First-principles data

When Cd3BeSe4 (I-42m) is calculated with r²SCAN+rVV10, the density is 5.49 g/cm³, the energy above competing phases is 20 meV/atom and the cohesive energy is 3.09 eV/atom.
When a (211)-oriented surface of Ag2CdSnTe4 (I-42m) is calculated with r²SCAN, the surface energy is 0.3 J/m².
We ran r²SCAN+rVV10 on La4Sb3 (I-43d) and found that its shear modulus is 30 GPa and its Young's modulus is 78 GPa.
We ran r²SCAN on the (010) surface of Sr2AuTaO6 (P21/m) and found that its surface energy is 1.1 J/m².
In experiments on CoRh2O4 (Fd-3m), the ordered moment is 3.11 μB (for Co, at 4 K, by neutron diffraction, on a powder). When spinel CoRh2O4 is calculated with r²SCAN+U, the largest atomic moment is 2.48 μB, the magnetisation is 0.00 T and the lead of parallel spins over the best other order is -6 meV per magnetic atom.
When Ba2InSbTe5 (Pnma) is calculated with r²SCAN+rVV10, the bulk modulus is 33 GPa.
We ran r²SCAN with independent particles and HSE06's gap, at 589 nm on Mg2PN3 (Cmc21) and found that its birefringence at 589 nm, if that lies below the direct gap is 0.016 and its refractive index at 589 nm, if that lies below the direct gap is 1.99.
When SrTeO3 (P21/c) is calculated with r²SCAN, the computed band gap is 4.1 eV.
When a (10-12)-oriented surface of TbZrB4 (P6/mmm) is calculated with r²SCAN, the surface energy is 2.4 J/m².
When MnRh4Zn3 (Pmmm) is calculated with r²SCAN, the density is 10.27 g/cm³, the energy above competing phases is 7 meV/atom, the cohesive energy is 4.12 eV/atom and the states at Fermi level is 0.55 per eV per atom.
When RuAl3 (P42/mnm) is calculated with r²SCAN, the density is 4.38 g/cm³, the energy above competing phases is 79 meV/atom and the cohesive energy is 4.79 eV/atom.
We ran DD-r²SCANH with spin-orbit coupling on zinc-blende GaAs (F-43m) and found that its excess of the least direct gap over the band gap by DD-r2SCANH is 0.00 eV.
We ran HSE on In3CrO6 (Ia-3) and found that its computed band gap is 3.2 eV.
When BiRhTe (P213) (temperature: 300) is calculated with Boltzmann equation in the hybrid HSE06, the mean lattice thermal conductivity at 300 K by the Boltzmann equation in HSE06 is 11.74 W/(m K), the lattice thermal conductivity in its worst direction at 300 K by the Boltzmann equation in HSE06 is 11.74 W/(m K), the ratio of the best direction's lattice thermal conductivity to the worst's at 300 K by the Boltzmann equation in HSE06 is 1.00 and the mean width of the phonons, as a share of their frequency, at 300 K by the Boltzmann equation in HSE06 is 0.32 %.
We ran GGA-PBEsol on Sc5Ge3 (P63/mcm) and found that its resistivity at 300 K is 86 μΩ cm.
We ran HSEsol on In3AlP4 (P-43m) (remark: without LO-TO splitting) and found that its top optical phonon is 407 cm⁻¹.
We ran r²SCAN on TiFeAs (Pnma) and found that its largest atomic moment is 2.50 μB, its magnetisation is 0.00 T, its size of the spin polarisation at Fermi level is 0.00 % and its lead of parallel spins over the best other order is -39 meV per magnetic atom.
We ran r²SCAN+U on NiHfBr6 (R3) and found that its bulk modulus is 12 GPa.
We ran r²SCAN on a (201)-oriented surface of Nb4NiGe (P4/mcc) (ISPIN = 1) and found that its surface energy is 2.5 J/m².
We ran HSEsol on Mg4CdTe5 (P3m1) and found that its volume is 33 Å³ per atom.
We ran r²SCAN+rVV10 on AgTaWO6 (R3) and found that its energy of formation is -2.3 eV per atom.
When a (11-20)-oriented surface of Zn3InAlSe6 (R3) is calculated with r²SCAN+rVV10, the surface energy is 0.6 J/m².
We ran r²SCAN with independent particles and HSE06's gap on CuGa3P2Se2 (P-4m2) and found that its spread of the onset of absorption between polarisations is 0.30 eV, its electronic permittivity by independent particles is 8.31, its limiting solar efficiency of a film 500 nm thick is 26.2 % and its absorption coefficient at 589 nm is 3.05 per μm.
We ran r²SCAN on AgZn2GaS4 (I-4) and found that its density is 4.42 g/cm³, its energy above competing phases is 22 meV/atom and its cohesive energy is 3.33 eV/atom.